Simulation summary

When alpha-GaPO4 (space group P3121) (-2.4% biaxial strain in the (0001) plane) is calculated with HSE06@PBE, the calculated E_g (direct) is 6.504 eV. Experimentally, unstrained GaPO4 (P3121) has a band gap of 7.1 eV. We ran DFT (PBE) on orthorhombic RuWO5 (space group Amm2) and found that its volume per atom is 13 Å^3/atom. When hexagonal Ga2TeSe (space group P-6m2) (at a pressure of 1 GPa) is calculated with PBE+D3(BJ) (remark: without LO-TO splitting), the maximum zone-center phonon frequency (no LO-TO splitting) is 303 1/cm. We ran PBE+D3(BJ) on rhombohedral WSSe (space group R3m) ((0001) biaxial strain, ε = -0.75%) and found that its cell length a is 3.195 Å, its cell length c is 18.63 Å, its D_calc is 8.918 g/cc, its nearest-neighbor distance averaged over all atoms is 2.448 Å, its minimum first-shell distance around W is 2.407 Å and its maximum distance from W to its first-shell neighbors is 2.529 Å. When Nb2CGe MAX phase (space group P6_3/mmc) is calculated with MACE-MPA-0 (machine-learned potential), the E_f is -0.6 eV per atom. When Mg3Zn5O8 (space group Pm) (+2% uniaxial strain along [001]) is calculated with DFT (r2SCAN), the conduction-band effective mass is 0.28 m0. When corundum-type titanium(III) oxide (space group R-3c) (uniaxial strain ∥ [11-20]: +1%) is calculated with DFT (PBE), the volume per atom is 11 Å^3/atom. When unstrained Ti2O3 (R-3c) is measured, the volume is 10.44 Å³/atom (diffraction). We ran PET-MAD-S 1.6 (machine-learned potential) on trigonal NiZnInBi (space group P3m1) (biaxially strained by +1.5% in the (0001) plane, cell otherwise fixed) and found that its E_strain is 4.315 meV per atom and its mean biaxial stress (tension positive) is 2.189 GPa. We ran DFT (r2SCAN) on Cd2Ni2Ta2O9 (space group P-3c1) and found that its net magnetic moment μ is 0.3 μ_B/atom. When rhombohedral Si2C3 (space group R3m) (at a pressure of 3 GPa) is calculated with r2SCAN+rVV10, the volumetric change is -6.346 %. When orthorhombic SnSi3CGe3 (space group Pmm2) is calculated with DFT (r2SCAN) (remark: doubtful: it includes the strain energy of another functional's geometry), the E_f is 0.2 eV per atom. We ran DFT (PBE) on FeNiB (space group Ima2) and found that its volume per atom is 9 Å^3/atom. We ran HSE06@PBE on orthorhombic La2YAl3O9 (space group Cmmm) ((001) biaxial strain, ε = +1.6%) and found that its calculated E_g (direct) is 5.042 eV. When rhombohedral B2NAs (space group R3m) is calculated with GFN1-xTB (tight binding), the volume per atom is 10 Å^3/atom. We ran DFT (r2SCAN) on C14 YOs2 (space group P63/mmc) (-3% biaxial strain in the (0001) plane) and found that its cell length a is 5.109 Å, its cell length c is 9.201 Å, its D_calc is 14.99 g/cc, its nearest-neighbor distance averaged over all atoms is 2.713 Å, its minimum first-shell distance around Os is 2.501 Å and its maximum distance from Os to its first-shell neighbors is 2.749 Å. Experiment gives unstrained YOs2 (MgZn2 type (C14), P63/mmc) a = 5.307, c = 8.786 Å. When tetragonal MnCo4Ni3 (space group P-4m2) is calculated with MACE-MPA-0 (machine-learned potential), the elastic stiffness c44 is 135.4 GPa. When cubic ScGa3C (space group Pm-3m) is calculated with DFT-LDA, the D_calc is 5.698 g/cc, the nearest-neighbor distance averaged over all atoms is 2.309 Å, the cell length a is 4.265 Å and the mean distance between the gallium site and the 2 closest atoms is 2.132 Å. We ran DFT (PBEsol) on monoclinic Li4MgCdO4 (space group C2/m) and found that its D_calc is 3.472 g/cc, its nearest-neighbor distance averaged over all atoms is 1.971 Å, its cell length a is 10.42 Å, its unit cell dimension b is 3.587 Å, its cell length c is 6.126 Å and its β (conventional cell) is 107.3 degrees. We ran Vashishta (force field) on quartz (silica) (space group P3_221) and found that its volume per atom is 13 Å^3/atom. Measurements on it find a volume of 12.56 Å³/atom (298 K, diffraction). When tetragonal Al2GaBAs4 (space group P-42m) ((001) biaxial strain, ε = +2.4%) is calculated with DFT (PBEsol), the out-of-plane strain normal to (001) is -2.121 %. When tetragonal CrCoAs (space group P4/nmm) ((001) biaxial strain, ε = +4.5%) is calculated with DFT (PBEsol), the density of states N(E) averaged over approximately E_F ± 0.2 eV is 1.150 states/eV per atom, the electron spin polarization in an energy window around E_F is 63.13 % and the maximum atom-resolved spin moment is 2.024 μ_B. When vanadium dioxide(B) (space group C2/m) (uniaxial strain ∥ [100]: -1%) is calculated with DFT (PBEsol), the cell length a is 11.76 Å, the unit cell dimension b is 3.716 Å, the cell length c is 6.329 Å, the D_calc is 4.161 g/cc, the nearest-neighbor distance averaged over all atoms is 1.804 Å and the minimum first-shell distance around O is 1.700 Å. As measured, VO2 (C2/m) has a = 12.093, b = 3.702, c = 6.433 Å (on the paper's own axes). As measured, unstrained VO2 (VO2(B), C2/m) has a density of 4.05 g/cm³. We ran DFT (PBE) on a 2D form of germanium selenide (in-plane uniaxial ε = +2%, ⊥ shortest lattice translation) and found that its ionization potential (IP) is 4.2 eV. When wurtzite GaAs (space group P63mc) (+2.4% uniaxial strain along [0001]) is calculated with AM05 (remark: without LO-TO splitting), the maximum zone-center phonon frequency (no LO-TO splitting) is 265 1/cm. When GaAs (P63mc) is measured, the highest zone-centre phonon is 267 cm⁻¹ (nanostructure, Raman scattering at room temperature). When rhombohedral Mg2TiSiO6 (space group R3) ((10-10) biaxial strain, ε = -0.8%) is calculated with DFT-LDA, the hole effective mass (harmonic mean over directions) is 1.652 m0. When beta-PtO2 (space group Pnnm) (-2.4% biaxial strain in the (001) plane) is calculated with DFT (PBE), the cell length a is 4.437 Å, the unit cell dimension b is 4.485 Å, the cell length c is 3.232 Å, the D_calc is 11.72 g/cc, the nearest-neighbor distance averaged over all atoms is 2.000 Å and the minimum first-shell distance around Pt is 2.000 Å. When PtO2 (Pnnm) is measured, a = 4.484, b = 4.539, c = 3.136 Å (experimental value quoted from Range et al. 1987, on the paper's own axes). When unstrained PtO2 (phase not stated) is measured, the density is 10200 kg/m³ (298 K). We ran DFT (PBEsol) on gamma′-Fe4N (space group Pm-3m) (spins ferromagnetic) and found that its density of states N(E) averaged over approximately E_F ± 0.4 eV is 1.024 states/eV per atom, its electron spin polarization in an energy window around E_F is -45.54 % and its maximum atom-resolved spin moment is 2.929 μ_B. As measured, Fe4N (E2_1 cubic, Pm-3m) has an ordered moment of 2.01 μB (for Fe, 3c site). When rhombohedral In3AlN4 (space group R-3m) is calculated with MACE-MPA-0 (machine-learned potential), the bulk elastic modulus is 190 GPa. When cubic BST50 (space group Fm-3m) is calculated with optB88-vdW (remark: doubtful: the cells may differ in a second way, such as a distortion that only some of them made, so their differences needn't come from the stated change), the volume per atom is 13 Å^3/atom. When tetragonal RbLaHf2S6 (space group P4/mmm) is calculated with SevenNet-l3i5 (machine-learned potential), the elastic stiffness c44 is 23.81 GPa, the Poisson's ratio ν_H in the Hill approximation is 0.309, the polycrystalline longitudinal sound velocity is 4.896 km/s, the transverse sound velocity v_t of the polycrystalline aggregate is 2.576 km/s and the elastic-constant Debye temperature T_D is 295.5 K. We ran DFT (PBE) on cubic rubidium cadmium fluoride (space group Pm-3m) (biaxially strained by -2.25% in the (110) plane, cell otherwise fixed) (remark: without LO-TO splitting) and found that its maximum zone-center phonon frequency (no LO-TO splitting) is 447 1/cm. We ran DFT (r2SCAN) on chalcopyrite MgSiN2 (space group I-42d) (-1.6% uniaxial strain along [001]) and found that its volume per atom is 11 Å^3/atom.